Calculated properties

W3Ru4Ti (I4/mmm), on the lattice of Nb3Ru4Ti | PBEsol | elastic stiffness constant C$_{33}$: 320.2 GPa | elastic stiffness constant C$_{44}$: 98.42 GPa | VRH Poisson's ratio: 0.358 | longitudinal sound velocity v$_l$ (polycrystalline): 5.070 km s⁻¹ | v$_t$ (polycrystal): 2.385 km s⁻¹ | Debye temperature derived from elastic moduli: 322.9 K
La$_2$MoO$_6$ (Ccce) | optB88-vdW | computed smallest direct gap: 2.794 eV [experiment: La2MoO6 (I-42m): band gap = 3.65 eV (powder, absorption edge from reflection spectrum)]
Sr$_2$Ni$_6$Sn (C2/m), [100] axis strained uniaxially by -0.5% | HSE03 | volume per atom: 16.8 Å³ per atom
zinc telluride (P6$_3$mc), +2% (0001) biaxial strain | PBEsol | volume per atom: 28.5 Å³ per atom [experiment: unstrained ZnTe (F-43m): volume = 28.22 Å³/atom (diffraction)]
manganese trichloride (R$\bar{3}$) | LDA | maximum spin magnetic moment on a single atom: 3.949 Bohr magnetons
Sr$_2$CaB$_6$O$_{12}$ (R$\bar{3}$) | HSE06 | volume per atom: 11.9 Å³ per atom
NbMn2Te6 (C2/m) | HSE06 | magnetic moment per atom: 0.67 Bohr magnetons per atom
RbKZnTe (F-43m) | r2SCAN | G$_H$: 8.69 GPa | Hill-averaged Young's modulus: 21.89 GPa | elastic stiffness constant C$_{11}$: 23.15 GPa | elastic stiffness constant C$_{12}$: 11.26 GPa | elastic stiffness constant C$_{44}$: 11.20 GPa